Simulation summary

crystal & space group & system & expt. & theory & remark & result \\
\hline
C10H24Cu2N4O8 & P-1, no. 2 & at 4 gigapascals & C10H24Cu2N4O8 (P-1) at ambient pressure: volume 8.57 Å³/atom (123 K, diffraction) & r2SCAN+D3(BJ) & not the ground state & volume 7.2 Å³ per atom \\
Pd2Si & Fm-3m & - & Pd2Si (P-62m): formation enthalpy -240.2 kJ/mol & DFT-LDA & - & energy of formation -0.64 eV per atom \\
TiNbCu4Al2 & P4/mmm, no. 123 & +1% (001) biaxial strain & - & PET-OMat-S (machine-learned potential) & - & volume 14.0 Å³ per atom \\
BeCdGe2As4 & I-42m, no. 121 & - & - & GGA-PBEsol & - & energy of formation -0.06 eV per atom \\
HgSbP & R3m, no. 160 & - & - & PBEsol+D3(BJ) & doubtful: it includes the strain energy of another functional's geometry & energy of formation 0.16 eV per atom \\
Ta2WMo5 & I4/mmm, no. 139 & - & - & PET-MAD-S 1.6 (machine-learned potential) & - & volume 16.3 Å³ per atom \\
W2Ti2Se3Te5 & P3m1, no. 156 & - & - & rev-vdW-DF2 & - & energy of formation -0.49 eV per atom \\
Sc4ZrCd5 & P4/mmm & on the lattice of Sc4ZrZn5 & - & r²SCAN & - & density of states within about 0.2 eV of the Fermi level 0.903 states/eV per atom \\
SmLa2O4Cl & P4/mmm & - & - & HSE & - & computed band gap 0.00 eV \\
VMo3SSe7 & Pm, no. 6 & - & - & GFN1-xTB (tight binding) & doubtful: it relaxed to a cell whose proportions differ from the given one's by over 8% & volume 18.7 Å³ per atom \\
ZrMoWO8 & Cm & at 6 GPa & - & GGA-PBEsol & - & hole mass (harmonic mean over directions) 1.850 m_e \\
cadmium telluride & P4_2/mnm, no. 136 & [001]–[110] shear strain: +3.38% & - & HSE & - & mean distance to the nearest neighbour 2.815 Å; shortest distance from Cd to its first shell of neighbours 2.811 Å; longest distance from Cd to its first shell of neighbours 2.878 Å \\
InS & P63/mmc & at 8 GPa & InS (orthorhombic, Pnnm) at ambient pressure: smallest direct gap 2.58 eV (single crystal, 10 K, optical absorption) & DD-r2SCANH & - & computed smallest direct gap 2.382 eV \\
SrBa2As2 & P-3m1, no. 164 & - & - & SevenNet-0 (machine-learned potential) & without LO-TO splitting & top optical phonon 113 cm⁻¹ \\
SrOs2O6 & P63/mcm & - & - & r²SCAN & - & volume 14.1 Å³ per atom \\
Ta3TiC2Si2 & P3m1, no. 156 & - & - & r²SCAN & - & density 10.32 g/cm³; mean distance to the nearest neighbour 2.294 Å; lattice constant a 3.159 Å; lattice constant c 12.48 Å; mean distance from the Si site to its 6 nearest neighbours 2.650 Å \\
C8H4N2Se2 & P2_1/c, no. 14 & at 1.5 gigapascals & - & MN12-SX & - & computed band gap 3.58 eV \\
CaMnWO6 & P312, no. 149 & - & - & r²SCAN & - & elastic constant C44 48.13 GPa; largest spin moment on one atom 2.821 μB; Poisson's ratio (Hill average) 0.293; longitudinal speed of sound in a polycrystal 5.905 km/s; transverse speed of sound in a polycrystal 3.193 km/s; elastic Debye temperature 459.2 K \\
HfTiPd2Ni2Al2 & Pmn2_1, no. 31 & -1% (001) biaxial strain & - & r²SCAN & - & density of states within about 0.4 eV of the Fermi level 0.637 states/eV per atom; energy relative to the unstrained cell 1.156 meV/atom; mean in-plane stress, positive in tension -1.089 GPa \\
CsNiS2 & Immm & - & - & PET-OMat-S (machine-learned potential) & without LO-TO splitting & top optical phonon 358 cm⁻¹ \\
rammelsbergite (nickel diarsenide) & - & +1.5% (001) biaxial strain & - & optB88-vdW & - & density of states within about 0.2 eV of the Fermi level 0.414 states/eV per atom \\
Cu2ZnSiS2Te2 & C2 & - & - & rMGGAC & - & computed band gap 1.45 eV \\
tricobalt nitride & P6_322, no. 182 & -0.8% (10-10) biaxial strain & - & PBEsol+DMFT & - & largest lasting moment of a d shell in the paramagnet 0.494 μB; largest instantaneous moment of a d shell 1.548 μB; mass enhancement of the quasiparticles 2.027 \\
C10H4Cl5NO2S & P-1, no. 2 & uniaxial strain ∥ [001]: -1% & - & BEEF-vdW & - & mean electron mass 5.51 electron masses \\
IrCo5Ag2 & Amm2 & +1% uniaxial strain along [001] & - & r²SCAN & - & volume 13.1 Å³ per atom \\
Sc5Co4Ge & P4/mmm & on the lattice of Sc5Co4Sn & - & PBEsol+DMFT & - & largest lasting moment of a d shell in the paramagnet 0.248 μB; largest instantaneous moment of a d shell 1.442 μB; mass enhancement of the quasiparticles 1.329 \\
ω-titanium & - & uniaxial strain ∥ [0001]: +0.5% & - & r²SCAN & - & mean Fermi velocity 2.187 10⁵ m/s; energy relative to the unstrained cell 0.364 meV/atom; uniaxial stress, positive in tension 1.241 GPa \\
Mg2RuH6 & Fm-3m, no. 225 & uniaxial strain ∥ [111]: +1% & - & PBEsol+DMFT & - & largest lasting moment of a d shell in the paramagnet 0.030 μB; largest instantaneous moment of a d shell 1.200 μB \\
Ta4Se3S5 & Cm, no. 8 & Cm configuration, 50% heteroatomic pairs & - & PET-MAD-S 1.6 (machine-learned potential) & doubtful: it includes the strain energy of another functional's geometry & energy of formation -1.09 eV per atom \\
K2NaTa3O9 & P-3m1, no. 164 & -2.4% (0001) biaxial strain & - & DD-RSH-CAM & - & computed band gap 4.36 eV \\
GaSCl & Amm2, no. 38 & +1.5% (001) biaxial strain & - & HSE06+D3 & - & computed band gap 3.77 eV \\
CoNiAgCu & Pmm2, no. 25 & uniaxial strain ∥ [001]: +0.5% & - & MACE-MPA-0 (machine-learned potential) & - & volume 13.1 Å³ per atom \\